Li₃PdGa₃Sn₂ (P6̄2m) by PET-MAD-S 1.6 (machine-learned potential) (remark: without LO-TO splitting) => ω_max(Γ) 310 cm⁻¹
Pt₅Cu (Cmmm) by HSE06 hybrid DFT => theoretical energy band gap 0.00 eV
WMo₂Se₄Te₂ (P3m1), +2.4% axial strain in the [112̄0] direction by r2SCAN+D3(BJ) => cell volume per atom 23.0 Å3/atom
trigonal Se (P3121), +3% uniaxial strain along [11-20] by vdW-DF2 => cell volume per atom 31.6 Å3/atom; vs expt.: unstrained Se (P3121): volume = 26.10 Å³/atom (diffraction)
BaZn₂As₂ (P3̄m1) by revTPSS => median optical transition energy 3.079 eV
NpCuSbO (P4/nmm) by OFR2 => N(E) within ~0.2 eV of EF 0.818 states/eV per atom, spin polarisation in the vicinity of the Fermi level 78.21 %, largest local magnetic moment (spin contribution) 3.370 μB
Co₃Zn (R3̄m) by PBEsol+DMFT => largest lasting magnetic moment of any d shell in the paramagnetic regime 0.686 μB, maximum instantaneous local moment of a d shell 1.579 μB, mass enhancement factor 2.087
Cd₂HgZnSe₄ (Imm2) by PET-OMat-S (machine-learned potential) => cell volume per atom 28.5 Å3/atom
AgIn₃Sb₂Te₂ (P4̄m2) by PET-MAD-S 1.6 (machine-learned potential) => Voigt–Reuss–Hill shear modulus 14.79 GPa, Hill-averaged Young's modulus 39.74 GPa, C11 69.54 GPa, C12 22.43 GPa, C13 35.86 GPa, C33 53.40 GPa
CrPTe₃ (C2/m), biaxially strained by -2% in the (001) plane by rev-vdW-DF2 => N(E) within ~0.2 eV of EF 0.363 states/eV per atom, spin polarisation in the vicinity of the Fermi level -3.63 %, largest local magnetic moment (spin contribution) 2.792 μB, strain energy Es 6.734 meV/atom, average in-plane stress (σxx + σyy)/2 (tensile > 0) -2.053 GPa
Ni₈B₃C (P422), biaxially strained by +1.2% in the (110) plane by GGA-PBEsol => N(E) within ~0.4 eV of EF 0.629 states/eV per atom, strain energy Es 3.391 meV/atom, average in-plane stress (σxx + σyy)/2 (tensile > 0) 5.309 GPa
KMnBiCl₆ (P312) by HSE06 hybrid DFT => magnetic moment 0.56 Bohr magnetons per atom
Ba₃CaAg₄Se₂Te₂F₄ (I4mm) by HSE06 hybrid DFT => theoretical minimum vertical band gap 1.946 eV
PdPtCu₂O₄ (P2/m), -2% axial strain in the [001] direction by r2SCAN meta-GGA (remark: doubtful) => strain energy Es 3.561 meV/atom
Mn4AlC2As (P-6m2), spins ferromagnetic by GGA-PBEsol => cell volume per atom 10.7 Å3/atom
CS14 (R-3m) by rVV10 (remark: without LO-TO splitting) => ω_max(Γ) 1484 cm⁻¹
C₁₈H₁₂N₆NiS₄ (P1̄) by rVV10 (remark: without LO-TO splitting) => ω_max(Γ) 3288 cm⁻¹
LaHfBiO₆ (P312) by r2SCAN meta-GGA => crystal density 7.607 g cm⁻³, unit-cell parameter a 5.516 angstrom, length of lattice vector c 5.156 angstrom, mean bond length between the Bi site and its 6 nearest neighbours 2.111 angstrom
SnSi₅ (R32) by GFN1-xTB (tight binding) => Voigt–Reuss–Hill shear modulus 39.07 GPa, Hill-averaged Young's modulus 101.2 GPa, C11 140.2 GPa, C12 57.86 GPa, C13 45.23 GPa, C33 161.4 GPa
Ag₃GeS₄ (Pmn2₁), -1% axial strain in the [001] direction by GGA-PBEsol => cell volume per atom 21.5 Å3/atom
CoAg8 (I4/mmm) by EAM (force field) => Voigt–Reuss–Hill shear modulus 36.68 GPa, Hill-averaged Young's modulus 99.25 GPa, C11 171.0 GPa, C12 64.73 GPa, C13 99.75 GPa, C33 141.0 GPa
SrTa₄O₁₁ (P6₃22) by HSE03 => theoretical energy band gap 4.75 eV
Pb₂CdS₃ (I4/mmm), biaxially strained by +0.5% in the (110) plane by MVS => theoretical energy band gap 0.69 eV
Y₄CNS₂ (P2/m) by r2SCAN meta-GGA => shortest N–neighbor distance in the first coordination shell 2.501 angstrom, maximum distance from N to its first-shell neighbors 2.507 angstrom
Mg₂RuH₆ (Fm3̄m) by PBEsol+DMFT => theoretical energy band gap 3.28 eV
Cd₂Zn₄S₅Te (P3), biaxially strained by -3% in the (0001) plane by r2SCAN meta-GGA => effective mass of electrons 0.17 m_e
YTlSe₂ (R3̄m), at the lattice parameters of ScTlSe₂ by HSE06 hybrid DFT => theoretical energy band gap 1.42 eV
CoCu (Pm3̄m) by GGA-PBEsol => cell volume per atom 10.9 Å3/atom
Fe₂AgMg₃ (P4/mmm) by PBEsol+DMFT => largest lasting magnetic moment of any d shell in the paramagnetic regime 2.095 μB, maximum instantaneous local moment of a d shell 2.405 μB
germanium carbide (R3m), at the lattice parameters of SiC by r2SCAN meta-GGA => theoretical minimum vertical band gap 4.111 eV
Ni₃Zn (I4/mmm) by GGA-PBEsol => cell volume per atom 10.9 Å3/atom
nitrogen (Immm), 4.5 GPa by HSE06+D3 => theoretical energy band gap 8.59 eV; vs expt.: N2 (Pa-3): optical gap = 8.5 eV (film, 6 K, VUV absorption)